Y2ZnIn [#225], +0.5% biaxial strain in the (110) plane
functional: TASK
density of states within about 0.2 eV of the Fermi level: 0.555 states/eV per atom
mean Fermi velocity: 4.719 10⁵ m/s

V5Mo2 [#139], at 5 GPa
functional: DFT (LDA)
density of states within about 0.2 eV of the Fermi level: 1.172 states/eV per atom

PrAgGa2Al [#119]
functional: PET-OMat-S (machine-learned potential)
volume: 20 Å³ per atom

PtSi2 [Fm-3m]
functional: OFR2
volume: 16 Å³ per atom

KTaO3 [#148]
functional: hybrid DFT (HSE06)
lattice constant a: 5.437 Å
lattice constant c: 17.98 Å
density: 5.803 g/cm³
mean distance to the nearest neighbour: 2.077 Å
measured: KTaO3 (perovskite type, Pm-3m): density 7.013 g/cm³ (X-ray cell volume)

CrAlS3 [Cmc21]
functional: PBEsol0
largest spin moment on one atom: 3.048 μB

TaRh2Al [P4/mmm]
functional: MS2
remark: doubtful: it includes the strain energy of another functional's geometry
formation energy: -0.8 eV per atom

Ca6SiGeO2 [#44], at 2 GPa
functional: DFT-PBEsol
volume: 20 Å³ per atom

InGa2AlAs4 [Pmm2], +1.6% biaxial strain in the (100) plane
functional: SOGGA
energy relative to the unstrained cell: 5.080 meV/atom
mean in-plane stress, positive in tension: 2.173 GPa

ordered Sr0.5Ca0.5Ag [#225]
functional: DFT (r2SCAN)
volume: 27 Å³ per atom

FeSi2 [#136]
functional: DFT-PBEsol
volume: 14 Å³ per atom
measured: FeSi2 (P4/mmm): volume 12.47 Å³/atom (diffraction)

Cr3Si [Fm-3m]
functional: DFT (LDA)
magnetic moment: 0.0 μB per atom